{"compound": "beta-iron monoboride", "system": "biaxially strained by -1% in the (001) plane", "method": "DFT-PBE", "D(E) averaged from about 0.2 eV below to about 0.2 eV above EF [states/eV per atom]": 0.797, "spin polarisation of the electronic states near the Fermi level [%]": -71.17, "maximum site-projected spin moment [Bohr magnetons]": 1.240, "strain energy [meV per atom]": 2.813, "average in-plane stress (σxx + σyy)/2 (tensile > 0) [GPa]": -5.130, "expt.": "unstrained FeB (Pnma): ordered moment = 1.1 μB (for Fe, 4 K, magnetisation)"}
{"compound": "LaCrO3", "space_group": "Pm-3m", "method": "WC", "remark": "not the ground state; doubtful: it includes the strain energy of another functional's geometry", "E_form [eV per atom]": -2.8, "expt.": "LaCrO3 (Pnma): formation enthalpy = -1536 kJ/mol, or -3.184 eV/atom (298.15 K, from solid-state cell emf measured at 875-1175 K)"}
{"compound": "ScSn3N4", "space_group": "Pm-3m", "method": "DFT-r2SCAN", "V/N [Å^3/atom]": 14}
{"compound": "TiGeO4", "space_group": "Cmmm", "system": "at 5 GPa", "method": "DFT-PBEsol", "lattice constant a [angstrom]": 6.348, "cell length b [angstrom]": 6.375, "unit cell dimension c [angstrom]": 2.882, "calculated density [g/cm^3]": 5.254, "nearest-neighbor distance averaged over all atoms [angstrom]": 1.899}